compound & space group & system & theory & remark & cell volume per atom [Å³/atom] & expt. \\
\hline
Be3La2P4 & P-6m2 & -0.75% biaxial strain in the (0001) plane & AM05 & - & 21.5 & - \\
Heusler TiCo2Sn & Fm-3m & - & MACE-MPA-0 (machine-learned potential) & - & 13.9 & volume 13.96 Å³/atom (diffraction) \\
Ga1 Ge2 Sb1 Te5 & P3m1 & - & rev-vdW-DF2 & - & 28.4 & - \\
lanarkite (Pb2SO5) & - & - & SevenNet-l3i5 (machine-learned potential) & - & 16.5 & volume 15.61 Å³/atom (diffraction) \\
CuGe2N3 & Cmc21 & - & PET-MAD-S 1.6 (machine-learned potential) & - & 11.2 & - \\
C1 Ge1 Sn2 & P6_3mc & under biaxial strain of -1% in the (0001) plane & LDA & - & 20.5 & - \\
ordered AlP0.5As0.25Sb0.25 & Cm & - & PET-MAD-S 1.6 (machine-learned potential) & - & 23.2 & - \\
ordered PtCd0.5Zn0.5 & P4/mmm & - & PET-OMAD-S (machine-learned potential) & - & 15.3 & volume 15.22 Å³/atom (diffraction) \\
antimony & P6_3/mmc & - & optB88-vdW & - & 27.9 & volume 25.11 Å³/atom (diffraction) \\
MnFeIn4O8 (manganese iron indium oxide) & F-43m & under biaxial strain of +1% in the (001) plane & MACE-MPA-0 (machine-learned potential) & not the ground state & 13.9 & - \\
ordered Na0.5Li0.5Ge & C2 & - & PBE & - & 21.0 & - \\
C1 Si1 Sn2 & P3m1 & uniaxially strained by +2.4% along [0001] & PBEsol & - & 21.5 & - \\
θ-Al2O3 & C2/m & -2% biaxial strain in the (001) plane & rigid-ion Morse (force field) & - & 8.7 & unstrained Al2O3 (C2/m): volume 9.37 Å³/atom (diffraction) \\
ordered Zr0.5Ti0.5Si & Pmm2 & at 5 GPa & PBE & - & 15.7 & - \\
HfWO5 (hafnium tungsten oxide) & Pm & - & r²SCAN & - & 13.6 & - \\
B2 N1 Sb1 & P-6m2 & - & LDA & - & 14.5 & - \\
TiTaO4 & P-421m & -0.75% biaxial strain in the (001) plane & PBEsol & - & 11.1 & - \\
Ge1 O6 Si2 & C2 & under biaxial strain of +2.4% in the (001) plane & PBEsol & - & 13.6 & - \\
RuMoN2 (ruthenium molybdenum nitride) & R-3m & at 4 GPa & PET-OMat-S (machine-learned potential) & - & 9.7 & - \\
Rb2Zn3GeAs4 & C222 & -1% biaxial strain in the (001) plane & PBEsol & - & 23.8 & - \\
Sn5SSe2Te2 & Imm2 & +2% biaxial strain in the (100) plane & PET-OMat-S (machine-learned potential) & - & 30.4 & - \\
TaMo3Se8 (tantalum molybdenum selenide) & Imm2 & under biaxial strain of -1% in the (010) plane & PBE+D3(BJ) & - & 19.7 & - \\
spinel LiV2O4 & - & - & PBEsol & - & 9.7 & volume 10.00 Å³/atom (295 K, diffraction) \\
intermetallic FeCo2Pt & P2/m & - & EAM (force field) & - & 11.9 & - \\